Computed values

PET-OMAD-S (machine-learned potential) predicts that beta-LiAl (Fd-3m) (+3% uniaxial strain along [001]) has a mean atomic volume of 16 Å³/atom. MACE-MPA-0 (machine-learned potential) gives La3Sn2N3O4 (Immm) a mean atomic volume of 15 Å³/atom. Experiment gives BP (F-43m) a volume of 11.77 Å³/atom (diffraction). PET-OMat-S (machine-learned potential) predicts that zinc-blende BP (F-43m) has a mean atomic volume of 12 Å³/atom. MACE-MPA-0 (machine-learned potential) predicts that Sr2AlBiO6 (Fm-3m, No. 225) (at 3 GPa) has a mean atomic volume of 13 Å³/atom. MACE-MPA-0 (machine-learned potential) gives CoNiCuAl3 (P3m1, No. 156) a mean atomic volume of 12 Å³/atom. When SiO2 (P41212) is measured, the volume is 14.27 Å³/atom (296 K, diffraction). RPBE predicts that low cristobalite (silica) has a mean atomic volume of 14 Å³/atom. DFT-PBE gives ZrTaNb4N6 (P3m1, No. 156) (at 15 GPa) a mean atomic volume of 11 Å³/atom. PBE+D3(BJ) gives NbMoS3Se (P3m1, No. 156) (at 4.5 GPa) a mean atomic volume of 17 Å³/atom. DFT-PBEsol gives antiperovskite MgCNi3 (at 12 GPa) a mean atomic volume of 10 Å³/atom. MACE-MPA-0 (machine-learned potential) predicts that Zn2SiGeN4 (Pc, No. 7) has a mean atomic volume of 11 Å³/atom. In experiments on unstrained Mo6Co7 (R-3m), the volume is 12.90 Å³/atom (diffraction). SevenNet-l3i5 (machine-learned potential) predicts that Mo6Co7 (R-3m, No. 166) (biaxially strained by +0.8% in the (0001) plane) has a mean atomic volume of 13 Å³/atom. In the lab, unstrained ZnS (8-layer polytype, P63mc) shows a volume of 19.71 Å³/atom (diffraction). DFT-PBEsol predicts that 8H-ZnS (P63mc) (-3% biaxial strain in the (0001) plane) has a mean atomic volume of 18 Å³/atom. PET-OMat-S+D3(BJ) (machine-learned potential) gives Sn3Ge3N8 (Pm, No. 6) (biaxially strained by -1% in the (001) plane) a mean atomic volume of 14 Å³/atom. PET-MAD-S 1.6 (machine-learned potential) predicts that CdHgZnS3 (P3m1, No. 156) (biaxially strained by +1% in the (0001) plane) has a mean atomic volume of 24 Å³/atom. PET-OMat-S (machine-learned potential) predicts that Fe2CoCu (Cmcm, No. 63) has a mean atomic volume of 12 Å³/atom. DFT (LDA) gives LaBiO3 (R3c, No. 161) (uniaxial strain ∥ [0001]: +1%) a mean atomic volume of 17 Å³/atom. DFT-PBEsol gives Si2GeSn (R3m) a mean atomic volume of 24 Å³/atom. DFT (LDA) gives Ta2VMn (P2/m, No. 10) (biaxially strained by +1% in the (001) plane) a mean atomic volume of 14 Å³/atom. rev-vdW-DF2 gives GeBi2S2Te2 (Cm, No. 8) (at 4 GPa) a mean atomic volume of 28 Å³/atom. PET-OMat-S (machine-learned potential) predicts that Sn2WSiO8 (R3m, No. 160) has a mean atomic volume of 27 Å³/atom. DFT-r2SCAN gives PtNiSi (F-43m, No. 216) a mean atomic volume of 14 Å³/atom. PBE+D3(BJ) gives Sc2Sb2S3Se3 (R3m) (at 1 GPa) a mean atomic volume of 23 Å³/atom. GFN1-xTB (tight binding) predicts that InGa3N4 (Cm, No. 8) (biaxially strained by -3% in the (100) plane) has a mean atomic volume of 13 Å³/atom. Measurements on AuI (P42/ncm) find a volume of 32.48 Å³/atom (diffraction). PBE+D3(BJ) gives gold(I) iodide (AuI) (P42/ncm, No. 138) a mean atomic volume of 31 Å³/atom.